Computed values

[DFT-r2SCAN] KTlI2 (space group R3m, no. 160) (remark: without LO-TO splitting): highest-frequency Γ mode without LO–TO splitting = 110 1/cm
[DFT-PBEsol] Rb2K2CdP2 (space group R-3m, no. 166): reciprocal of the direction-averaged inverse hole effective mass = 1.897 m_e, Hill shear modulus = 7.88 GPa, VRH-averaged elastic modulus E = 20.35 GPa, elastic stiffness c11 = 28.56 GPa, elastic stiffness c12 = 11.19 GPa
[SOGGA] CsNa2Sb (space group Fm-3m): ΔHf = -0.35 eV/atom
[DFT-HSE06] Ti2Zr3WC3 (space group P3m1, no. 156), cell parameters taken from Ti2Ta3WC3: density of states within about 0.2 eV of the Fermi energy = 0.510 states/eV per atom
[DFT-r2SCAN] Mg2HgZn2O5 (space group R3m, no. 160), under an applied pressure of 3 GPa: volume change = -2.263 %
[evGW@r²SCAN] Ga4Al2Sb3As3 (space group P-4m2, no. 115): calculated VBM–CBM gap = 1.14 eV
[r²SCAN+rVV10+SOC] BaPt2Ni (space group R-3m): volume = 22.7 Å3/atom
[DFT-r2SCAN] C40 chromium disilicide, uniaxial ε_[11-20] = +4.5%, ε⊥ = 0 (remark: without LO-TO splitting): highest-frequency Γ mode without LO–TO splitting = 476 1/cm [experimental value: CrSi2 (P6222): highest zone-centre phonon 456 cm⁻¹ (the highest Raman-active mode, at 295 K, by Raman spectroscopy, on a single crystal)]
[PET-MAD-S 1.6 (machine-learned potential)] Ag2Zn3Al (space group R-3m): softest optical mode frequency at q = 0 (negative if unstable) = 28.42 1/cm
[PET-OMat-S+D3(BJ) (machine-learned potential)] SiC (carborundum) (space group Cmmm, no. 65): volume = 14.5 Å3/atom [experimental value: SiC (R3m): volume 10.33 Å³/atom (diffraction)]
[DFT-r2SCAN] RbScTe2 (space group P63/mmc, no. 194), (0001)-plane biaxial strain: +1.6%, cell clamped out of plane: softest optical mode frequency at q = 0 (negative if unstable) = 30.16 1/cm, one-third of the trace of the high-frequency dielectric tensor = 6.743, directionally averaged long-wavelength refractive index = 2.597
[r²SCAN+rVV10] Ti5Zr (space group P-62m, no. 189): volume = 18.2 Å3/atom
[DFT-r2SCAN] Al2SSe2 (space group Imm2, no. 44): incompressibility = 33 GPa
[DFT-r2SCAN] In3PAs2 (space group Pmm2, no. 25): density ρ = 5.278 g/cm3, mean nearest-neighbour (NN) spacing = 2.598 Å, cell parameter a = 4.272 Å, cell length b = 12.82 Å, unit cell dimension c = 6.034 Å, average nearest-neighbor distance at the 4-coordinate In site = 2.616 Å
[r²SCAN+SOC] Tl2CaGeS4 (space group I-42m): reciprocal of the direction-averaged inverse hole effective mass = 0.619 m_e
[DFT-r2SCAN] Ca3Zn2P4 (space group C2/m, no. 12) (remark: without LO-TO splitting): highest-frequency Γ mode without LO–TO splitting = 425 1/cm